First-principles data

Formula; Symmetry; System; Theory; Computed band gap [eV]; experiment
rhombohedral AlBN2; R3m, #160; -; optB88-vdW; 3.44; -
L12 PdPt3; -; -; PBEsol; 0.00; -
trigonal Al3P2N; P3m1, #156; -; WC; 0.00; -
hexagonal ScAuO2; P63/mmc, #194; -; GLLB-SC; 3.18; -
NaCl-type strontium monoselenide; -; at a pressure of 4 GPa; PBEsol0; 3.78; SrSe (NaCl type, Fm-3m) at ambient pressure: band gap 3.81 eV (single crystal, 2 K, indirect, X conduction band to Gamma valence band)
rhombohedral K2SrC2O6; R-3m, #166; in the K2CaC2O6 lattice; LDA; 3.94; -
AlSb (aluminium antimonide); -; -; r²SCAN; 1.51; band gap 1.6 eV (zincblende, 0 K)
β-dimagnesium silicide; -; uniaxially strained by +3% along [001]; HSE06; 0.51; unstrained Mg2Si (antifluorite, Fm-3m): band gap 0.77 eV (0 K)
tetragonal Al3As2Sb; I-4m2, #119; -; r²SCAN; 1.51; -
Mg2SiO4; Fd-3m; +0.8% uniaxial strain along [001]; PBEsol; 4.88; unstrained Mg2SiO4 (forsterite, Pnma): optical gap 7.5 eV (single crystal, onset of absorption, possibly excitonic, band gap may be higher, optical transmission)
zinc-blende ZnS; F-43m; -; HSE06@PBE; 3.42; band gap 3.6 eV (sphalerite, at Γ)
carobbiite (potassium fluoride); -; +3% biaxial strain parallel to (001); PBE0@PBE; 8.87; unstrained KF (Fm-3m): band gap 10.8 eV